Compound, Space group, System, Theory, Remark, Result, measured
RuPt2Ni2Co5, "P4mm, tetragonal", -, PET-OMat-S (machine-learned potential), -, elastic constant C11 123.9 GPa; elastic constant C12 245.2 GPa; elastic constant C13 162.7 GPa; elastic constant C33 221.6 GPa; elastic constant C44 122.7 GPa, -
Ti4MoGeSi2, Imm2, -2.4% biaxial strain in the (001) plane, HISS, -, volume 14.5 Å³/atom, -
LaIrPdSb2, "P4/nmm, tetragonal", -4.5% uniaxial deformation along [001], r²SCAN, -, volume 22.2 Å³/atom, -
H4CuO2F2, C2/m, -, LAK, -, onset of strong absorption (10 per μm) 5.377 eV; reflectance at 589 nm 4.985 %; refractive index at 589 nm 1.575; extinction coefficient at 589 nm 0.019; refractive index at 193 nm 1.404; extinction coefficient at 193 nm 0.198, "refractive index 1.54 (at 589 nm, greatest principal value)"
VCo3, Pm-3m, +2.4% biaxial strain in the (001) plane, MS2, -, density of states within about 0.2 eV of the Fermi level 0.549 states/eV per atom; mean Fermi velocity 3.088 10⁵ m/s, -
Rb4NaI5, "Immm, orthorhombic", -, GGA-PBEsol, -, transverse speed of sound in a polycrystal 1.236 km/s; elastic Debye temperature 115.1 K, -
Cu3Co2PtNi2, Fmmm, -, GGA-PBEsol, -, density of states within about 0.2 eV of the Fermi level 1.439 states/eV per atom; spin polarisation near the Fermi level -73.96 %; shear modulus (Hill average) 79.96 GPa; Young's modulus (Hill average) 212.6 GPa; largest spin moment on one atom 1.653 μB; Poisson's ratio (Hill average) 0.329, -
U3ReO12, "Im-3m, cubic", -, GGA-PBEsol, doubtful, density of states within about 0.4 eV of the Fermi level 0.897 states/eV per atom; spin polarisation near the Fermi level 13.66 %, -
ScHf2TaC4, "P2/m, monoclinic", -, PET-OMAD-S (machine-learned potential), -, bulk modulus 234 GPa, -
RbNaRhF6, P312, -, SevenNet-0 (machine-learned potential), -, lowest optical phonon at the zone centre (negative if imaginary) 44.20 cm⁻¹, -
LaRh2O6, "P-31m, trigonal", ε_biax = +1.2% in the (10-10) plane, GGA-PBEsol, -, volume 13.3 Å³/atom, -
CoAu2Pd, "P4/mmm, tetragonal", -, GGA-PBEsol, -, bulk modulus 191 GPa, -
Zr4Ru, R-3m, -, SCAN, -, reflectance at 589 nm 56.02 %; refractive index at 589 nm 3.697; extinction coefficient at 589 nm 3.401; refractive index at 193 nm 0.951; extinction coefficient at 193 nm 2.453, -
MgCdCu3Ga, "P63mc, hexagonal", -, GGA-PBEsol, -, bulk modulus 110 GPa, -
FeCo3Si2, "C2/m, monoclinic", at 7.5 gigapascals, r²SCAN, -, magnetic moment 0.94 μB/atom, -
CaCoF5, "C2/m, monoclinic", -, PBEsol+DMFT, -, largest lasting moment of a d shell in the paramagnet 3.803 μB; largest instantaneous moment of a d shell 3.826 μB, -